Calculated properties

| crystal | symmetry | system | functional | remark | result | lab value |
|---|---|---|---|---|---|---|
| CaCu5-type ThIr₅ | - | - | r²SCAN+SOC | - | formation enthalpy -0.47 eV/atom | - |
| NaSr3BiO6 | R-3c | +1.2% uniaxial strain along [1-100] | MACE-MPA-0 (machine-learned potential) | - | average volume per atom 16.0 Å3/atom | - |
| PtMoSe₂Te₂ | P3m1, #156 | - | r²SCAN+rVV10 | - | density of states within about 0.2 eV of the Fermi energy 0.489 states/eV per atom | - |
| rutile tantalum dioxide | - | (001)-plane biaxial strain: +1% | GGA-PBE | - | density of states within about 0.2 eV of the Fermi energy 0.388 states/eV per atom; strain energy per atom 2.965 meV/atom; average of the two in-plane principal stresses (tension taken as positive) 4.279 GPa | - |
| scandium niobate (ScNbO₄) | Cmmm, #65 | (010)-plane biaxial strain: -1.2% | GGA-PBE | - | calculated bandgap energy 2.17 eV | unstrained ScNbO4 (monoclinic wolframite-type, P2/c): band gap = 4.8 eV (powder, UV-vis diffuse reflectance) |
| Mn₆RuPdN₂ | P4/mmm, #123 | (001)-plane biaxial strain: +0.75% | GGA-PBE | doubtful | average volume per atom 11.8 Å3/atom | - |
| Cs₄SnTeS₃ | Imm2, #44 | ordered Cm structure with 33% unlike-atom pairs | GGA-PBEsol | - | average volume per atom 40.0 Å3/atom | - |
| MgHgSeTe | R3m, #160 | - | GGA-PBE | - | formation enthalpy -0.64 eV/atom | - |